{"formula": "Be8CoIrAl2", "sg": "P-4m2", "xc": "TASK", "hole effective mass mh* harmonically averaged over directions [m_e]": 0.277, "median optical excitation energy [eV]": 3.342}
{"formula": "CsNaVF2Br4", "sg": "I-4m2", "xc": "DFT (r2SCAN)", "hole effective mass mh* harmonically averaged over directions [m_e]": 3.745, "largest atomic spin magnetic moment [μ_B]": 0.984}
{"formula": "MnB2SiO6", "sg": "R-3", "xc": "DFT (PBEsol)", "remark": "doubtful", "hole effective mass mh* harmonically averaged over directions [m_e]": 4.152}
{"formula": "W4SeTe7", "sg": "P3m1", "xc": "vdW-DF2", "remark": "doubtful: the gap is so narrow that the bands may be inverted", "hole effective mass mh* harmonically averaged over directions [m_e]": 1.255}
{"formula": "gallium monosulfide", "sg": "R-3m", "case": "+2% biaxial strain in the (10-10) plane, other dimensions held", "xc": "vdW-DF", "hole effective mass mh* harmonically averaged over directions [m_e]": 0.592}
{"formula": "NiPt3O8", "sg": "P-3m1", "case": "+1.5% biaxial strain in the (0001) plane", "xc": "TASK", "hole effective mass mh* harmonically averaged over directions [m_e]": 2.487}
{"formula": "HgGa2SSe3", "sg": "P1", "xc": "TASK", "hole effective mass mh* harmonically averaged over directions [m_e]": 0.434}
{"formula": "α-germanium(II) sulfide", "case": "+5.4% shear strain between [100] and [010]", "xc": "rev-vdW-DF2", "remark": "doubtful", "hole effective mass mh* harmonically averaged over directions [m_e]": 0.450, "lab value": "unstrained GeS (orthorhombic layered, Pnma): hole mass = 2.44 m_e (along c, 77 K, ARPES)"}
{"formula": "C2H18CdN2O12S2", "sg": "P-1", "xc": "rVV10", "remark": "doubtful", "hole effective mass mh* harmonically averaged over directions [m_e]": 4.054}
{"formula": "Ag3P11", "sg": "Cm", "case": "-1.5% biaxial strain in the (001) plane", "xc": "SCAN", "hole effective mass mh* harmonically averaged over directions [m_e]": 0.360}
{"formula": "2H-strontium nickelate", "case": "+3% uniaxial strain along [1-100], other dimensions held", "xc": "DFT (PBEsol)", "remark": "doubtful", "hole effective mass mh* harmonically averaged over directions [m_e]": 3.421}
{"formula": "SnSi5C6", "sg": "R3", "case": "-3% uniaxial strain along [0001]", "xc": "r2SCAN+rVV10", "hole effective mass mh* harmonically averaged over directions [m_e]": 0.703}